compound, symmetry, system, functional, remark, result, experimental value
Sc2InAlN4 (11-20), P3m1, 3.5 Å film, HSEsol, -, calculated smallest direct gap 2.778 eV, -
3C-silver, -, -, PBE, doubtful, density of states within about 0.2 eV of the Fermi level 0.263 states/eV per atom, -
ZnAgZr4, Cmmm, -, PBE, -, density 7.072 g/cm³; mean distance to the nearest neighbour 2.991 Å; lattice constant a 4.583 Å; lattice constant b 11.99 Å; lattice constant c 4.599 Å; mean distance from Zn to its 12 nearest neighbours 3.078 Å, -
GeSiO4, C2/m, "(100) surface, 13.1 Å film", HSE06@PBE, -, electron affinity 5.69 eV, -
Ga2Al2SbAs3 (11-20), R3m, 4.1 Å film, PET-OMat-S (machine-learned potential), -, surface energy 0.46 J/m2, -
α-gallium oxide (0001), -, 4.5 Å film, PBEsol, -, mean distance to the nearest neighbour 1.824 Å; distance between the film's outermost nuclei 2.787 Å; shortest distance between two atoms 1.786 Å, -
Cd2SSe, R-3m, "neutral sulfur-site vacancy, 28-atom cell", r2SCAN, -, density of states within about 0.4 eV of the Fermi level 0.126 states/eV per atom, -
TaSiC2, P63mc, "antimony dopant on a tantalum site, 12.5% Sb", PBE, -, density of states within about 0.4 eV of the Fermi level 0.359 states/eV per atom, -
WNbO4 (0 1 0), Cmmm, 14.1 Å film, PBEsol, -, mean distance to the nearest neighbour 1.963 Å; distance between the film's outermost nuclei 13.73 Å; shortest distance between two atoms 1.867 Å, -
MoGeSi, Pnma, -, PBEsol, -, lattice constant a 6.199 Å; lattice constant b 3.365 Å; lattice constant c 8.488 Å, -
YScIn2N4, Pmm2, -, PBE, -, volume 13.1 Å³/atom, -
KAgIn2Se4, I-4, -, r2SCAN, doubtful: it includes the strain energy of another functional's geometry, energy of mixing from AgInSe2 and KInSe2 in the I-42d structure 57.08 meV/atom, -
cesium sodium indium chloride (Cs2NaInCl6), Fm-3m, -, HSE06@PBE, -, calculated band gap 4.47 eV, "optical gap = 4.9 eV (powder, UV-vis absorption)"
α-PbO2-type GeO2, Pbcn, "(010) surface, 8.1 Å film", PBEsol, -, electron affinity 6.52 eV, -
cubic germanium telluride (1 0 0), -, 18.0 Å film, LDA, doubtful: it includes the strain energy of another functional's geometry, surface energy 0.27 J/m2, -
ZrSc2N3, Immm, -, PET-OMat-S (machine-learned potential), -, bulk modulus 209 GPa, -